Calculated properties

Formula  Space group  System  Functional  Remark  Result  expt.
gallium aluminum telluride GaAlTe3  R3c  -  r2SCAN meta-GGA  -  arithmetic mean of the Voigt and Reuss shear moduli 19.30 GPa; E_Hill 51.93 GPa; elastic modulus C11 90.02 GPa; elastic modulus C12 48.80 GPa; elastic modulus C13 32.18 GPa; elastic modulus C33 98.00 GPa  -
CaMgAgY intermetallic  F-43m  [110] axis strained uniaxially by +3.6%  MS2  -  calculated bandgap 0.00 eV  -
FePdAl2 intermetallic  P4/mmm  -  TPSS  -  calculated bandgap 0.00 eV  -
AuAg2Zn intermetallic  P4/mmm  fixed AuCu2Zn cell  DFT (PBEsol)  -  minimum optical phonon frequency ω_min at the Γ point (imaginary modes negative) 134.6 cm^-1  -
Y6Mg2AlIn3 intermetallic  I4mm  fixed Y6Zn2AlIn3 cell  r2SCAN meta-GGA  without LO-TO splitting  highest phonon wavenumber at q = 0 (without LO–TO splitting) 260 cm^-1  -
Hf2Ta2CN  Cmmm  -  r2SCAN meta-GGA  -  calculated bandgap 0.00 eV  -
Al3P2Sb  P-4m2  -  DFT (PBEsol)  -  minimum optical phonon frequency ω_min at the Γ point (imaginary modes negative) 47.94 cm^-1; κl,avg (300 K) 18.59 W/(m K); κ_lat ⊥ c at room temperature 23.18 W/(m K); orientation-averaged phonon thermal conductivity at room temperature for isotopically pure material 18.70 W/(m K)  -
BAlIn2N3P  Amm2  -  r2SCAN meta-GGA  -  mean In–neighbor distance (3 nearest neighbors) 2.174 Å  -
Ag2Cu intermetallic  I4/mcm  -  PET-OMAD-S (machine-learned potential)  -  ΔEf 0.11 eV/atom  -
Sn5Ge2Si3  Imm2  -  SG4  -  calculated bandgap 0.00 eV  -
gold tin antimonide AuSnSb  F-43m  -  PET-OMat-S (machine-learned potential)  -  compression modulus 68 GPa  -
zinc aluminum indium oxide Zn2Al3InO8  R-3m  -  DFT-LDA  doubtful: it includes the strain energy of another functional's geometry  enthalpy of mixing ΔH_mix from the Fd-3m end members ZnAl2O4 and ZnIn2O4 49.20 meV per atom  -
SrHfAu2 intermetallic  P4/mmm  -  HISS  doubtful  average vF 5.350 10⁵ m/s  -
CdBe3S3Se  R3m  -  r²SCAN+SOC  doubtful: it includes the strain energy of another functional's geometry  ΔEf -0.94 eV/atom  -
delafossite AgAlO2  R-3m  -1.5% uniaxial strain along [1-100]  SOGGA11-X  -  calculated smallest valence-to-conduction band gap at the same k-point 6.260 eV  -
beryllium zinc selenide BeZn3Se4  P-43m  -  DFT (PBEsol)  -  total (electronic + ionic) dielectric constant 9.7  -
Fe2Pt3Ni intermetallic  C2/m  -  r2SCAN meta-GGA  -  D(E) averaged from about 0.2 eV below to about 0.2 eV above EF 0.563 states/eV per atom; spin polarization near the Fermi level -54.90 %; largest atomic spin magnetic moment 3.436 Bohr magnetons  -
Ti3Ni2Ag3 intermetallic  P-62m  -  r2SCAN meta-GGA  -  V/N 15.3 Å3/atom  -
tungsten(VI) oxytetrachloride  I4  -0.5% isotropic strain within the (001) plane  rVV10  -  minimum optical phonon frequency ω_min at the Γ point (imaginary modes negative) 86.76 cm^-1  -
gamma-triphosphorus pentanitride  -  [100] axis strained uniaxially by -1%  r2SCAN meta-GGA  -  lattice constant a 2.585 Å; lattice constant b 12.90 Å; lattice parameter c 4.426 Å; density ρ 3.666 g/cm^3; average nearest-neighbor distance 1.658 Å; shortest N–X distance (X in the first shell) 1.564 Å  P3N5 (Imm2): a = 2.617 Å (powder, synchrotron XRD, on the paper's own axes); unstrained P3N5 (γ, Imm2): density 3.65 g/cm³
lutetium indium selenide Lu2InSe  R-3m  -  r2SCAN meta-GGA  -  density ρ 9.174 g/cm^3; average nearest-neighbor distance 2.877 Å; lattice constant a 3.821 Å; lattice parameter c 23.36 Å; average distance from the Lu site to its 3 nearest neighbors 2.809 Å  -
KZn2BSe3Cl2  R32  -  r2SCAN meta-GGA  -  ΔEf -0.96 eV/atom  -
potassium lithium fluoride KLi5F6  C2/m  -  mBJ  -  effective mass of electrons 0.81 m_0  -
InCaICl2  Cmc21  -  r2SCAN meta-GGA  -  ΔEf -1.84 eV/atom  -